Al<sub>4</sub>Pt<sub>2</sub>Ru (space group R-3m), -2% strain applied along the [0001] axis
functional: DFT (PBEsol)
lowest optical-branch frequency at the BZ center (negative for an imaginary mode): 91.77 cm-1

Pt<sub>2</sub>S<sub>4</sub>Se<sub>2</sub>Sn (space group P3m1), -3% strain applied along the [1-100] axis
functional: HSE06+D3(BJ)
lowest optical-branch frequency at the BZ center (negative for an imaginary mode): 28.41 cm-1

CdMgSe<sub>3</sub>Zn (space group P1)
functional: DFT (r2SCAN)
lowest optical-branch frequency at the BZ center (negative for an imaginary mode): 43.75 cm-1
mean electronic dielectric constant ε<sub>∞</sub>: 5.571
isotropically averaged refractive index n(λ → ∞): 2.360

MgO<sub>3</sub>Si ilmenite, -1.5% strain applied along the [1-100] axis
functional: DFT (r2SCAN)
lowest optical-branch frequency at the BZ center (negative for an imaginary mode): 291.3 cm-1
mean electronic dielectric constant ε<sub>∞</sub>: 2.989
isotropically averaged refractive index n(λ → ∞): 1.729
lab value: unstrained MgO3Si (Pbca): electronic permittivity 2.66 (along c, 60 K, polarised infrared reflectance); unstrained MgO3Si (clinoenstatite): refractive index 1.654 (at 589 nm, single listed index)